Ba5 Ga1 Mg4 in P4/mmm, (110) facet, 8.8 Å thin film; DFT (r2SCAN); workfunction 2.54 eV
Au1 Cu4 in Immm, (010) facet, 7.1 Å thin film; DFT-PBEsol; DOS within ~0.2 eV of EF 0.317 states/eV per atom
Co4 Ir1 Pt1 in P-3m1, (11-20) facet, 7.8 Å thin film; hybrid DFT (HSE06); workfunction 4.49 eV
Cu2 S3 Si1 in Cmc21, vanadium substitutional on Si, 1-in-6 replacement; DFT (r2SCAN); net μ_spin per cell 1 Bohr magnetons; largest atomic spin magnetic moment 1.202 Bohr magnetons
Ti6WAl5 in Cmmm, (010) surface, 18.5 Å film; DFT (r2SCAN); γ_surf 1.86 J/m²
Ba1 Bi1 Ir1 O6 Sr1 in P1; MACE-MPA-0 (machine-learned potential) (remark: doubtful); mixing energy relative to Ba2IrBiO6 and Sr2IrBiO6 in the P-1 structure 6.937 meV atom⁻¹
Ge3Si2 in Imm2; PBE0-1/3; calculated widest band gap in the vicinity of the Fermi level 1.931 eV; calculated HOMO-LUMO gap 1.931 eV; vs experiment: Si0.4Ge0.6 (alloy, amorphous): optical gap 1.53 eV (film, hydrogenated (about 10 at.% H), E04 gap (absorption 10^4 cm-1), photothermal deflection spectroscopy)
CoPtNi3Al3 in P4mm, neutral Co vacancy, 32-atom cell; DFT (r2SCAN); DOS within ~0.4 eV of EF 0.680 states/eV per atom
Li2 Nb1 Se4 V1 in P-6m2, (11-20) facet, 3.4 Å thin film; DFT-PBEsol (remark: doubtful); net spin moment 0.25 Bohr magnetons per atom
Rh6 Ti5 V1 in Immm, (010) facet, 10.3 Å thin film; DFT-PBEsol; DOS within ~0.2 eV of EF 0.816 states/eV per atom; spin polarisation of the electronic states near the Fermi level -10.86 %; largest atomic spin magnetic moment 1.187 Bohr magnetons
As1 Cu4 Sb3 Sr4 in I4mm; SevenNet-l3i5 (machine-learned potential); V/N 25.5 A^3/atom
fergusonite yttrium niobate in C2/c; DFT (LDA); calculated widest band gap in the vicinity of the Fermi level 3.532 eV; calculated HOMO-LUMO gap 3.532 eV; vs experiment: band gap 4.1 eV (powder, absorption edge and luminescence excitation)
Mo2V2S3Te5 in P3m1, neutral Te vacancy (site 5 of 5), 36-atom cell, from the pure elements; rVV10; formation energy 0.50 eV
C2 Hf2 Ti1 in C2/m; vdW-DF3-opt1 (remark: doubtful: it includes the strain energy of another functional's geometry); ΔHf -0.86 eV per atom
Mn1 Sb1 Ti1 in Pnma, (010) facet, 7.6 Å thin film; MACE-MPA-0 (machine-learned potential); γ_surf 1.21 J/m²
cadmium germanium nitride, thin film exposing the (010) face, thickness ≈ 14 Å, indices referred to the ordered cell, Hg substituted for the outermost Cd; DFT (r2SCAN); calculated electronic band gap 1.30 eV
Ba1 Ga2 Pd3 in P6/mmm; r²SCAN+SOC; DOS within ~0.4 eV of EF 0.299 states/eV per atom
Pb1 S2 Sn1 in P-1, point defect V_Sn^{0}, 32-site supercell, all Δμ = 0 relative to the elemental phases; SevenNet-0 (machine-learned potential); formation energy 0.39 eV
Al4 Co1 Ti1 in Amm2, point defect V_Ti^{0}, supercell of 36 atoms; hybrid DFT (HSE06); DOS within ~0.4 eV of EF 0.368 states/eV per atom
ScZrN2 in R-3m, (11-20) surface, 9.6 Å film; HSE12s (remark: doubtful: it includes the strain energy of another functional's geometry); γ_surf 3.14 J/m²
Fe2 Pd1 Ti3 in P4/mmm, (110) facet, 10.1 Å thin film; DFT-PBEsol; DOS within ~0.2 eV of EF 0.789 states/eV per atom
silver orthoarsenate in P-43n; DFT (LDA); DOS within ~0.4 eV of EF 0.311 states/eV per atom
wolframite-type magnesium molybdate in P2/c; PET-OMat-S (machine-learned potential); shear modulus (VRH average) 42.97 GPa; Hill Young's modulus EH 115.8 GPa; Voigt-Reuss-Hill Poisson ratio ν_VRH 0.347
molybdenum mononitride in P31c; AM05; DOS within ~0.4 eV of EF 0.391 states/eV per atom
MgPd2Zn in I4/mmm, neutral Pd-on-Zn antisite, 32-atom cell; v2-sregTM; DOS within ~0.4 eV of EF 0.250 states/eV per atom
Cd8 S5 Se1 Te2 in Pmm2; hybrid DFT (HSE06); calculated widest band gap in the vicinity of the Fermi level 1.397 eV; calculated HOMO-LUMO gap 1.397 eV
Cu1 Pd2 Ta1 in I4/mmm, (100) facet, 3.8 Å thin film; DFT-PBEsol; workfunction 4.97 eV
Bi1 C1 La3 in Pm-3m; DFT-PBEsol; DOS within ~0.4 eV of EF 0.745 states/eV per atom; shear modulus (VRH average) 39.79 GPa; Hill Young's modulus EH 99.41 GPa; elastic constant C11 135.2 GPa; elastic constant C12 31.48 GPa; elastic constant C44 33.28 GPa
Al1 Cu1 Pt1, thin film exposing the (110) face, around 8 angstroms thick, outermost copper swapped out for nickel; HISS; calculated electronic band gap 0.00 eV
Pd5Au4Ag2 in P-1, (100) surface, 9.5 Å film; hybrid DFT (HSE06); DOS within ~0.2 eV of EF 0.274 states/eV per atom
Ag9 Sr3 Zn2 in Immm, point defect Ca_Sr (16-fold site), 11.1% Ca substitution; r²SCAN+SOC; DOS within ~0.4 eV of EF 0.367 states/eV per atom
C8 Cr2 Mo4 Ti1 W1 in Fmm2; mBEEF (remark: doubtful: it includes the strain energy of another functional's geometry); mixing energy relative to WMo2CrC4 and TiMo2CrC4 in the Pmm2 structure 8.187 meV atom⁻¹